Computed values

Formula  Space group  experiment  Method  Result
BiAl(BO3)2  No. 5  -  DD-RSH-CAM with spin-orbit coupling  calculated band-gap energy 7.15 eV
C2N2  No. 61  -  DFT-r2SCAN  theoretical density 1.23 g cm⁻³; ΔE vs. competing phases 736 meV per atom; E_coh 5.47 eV/atom
MgNb2O6  Pbcn  volume = 11.31 Å³/atom (diffraction)  first-order quasi-harmonic phonons in HSE06 (with r²SCAN's k-mesh correction)  vibrationally corrected HSE06 volume V at room temperature 11.42 Å³ per atom; fraction of the positive contribution to thermal expansion canceled by modes with negative Grüneisen parameters at room temperature (HSE06) 0.00 %
Ag2HgGeTeS3  No. 8  -  r²SCANh  calculated band-gap energy 0.80 eV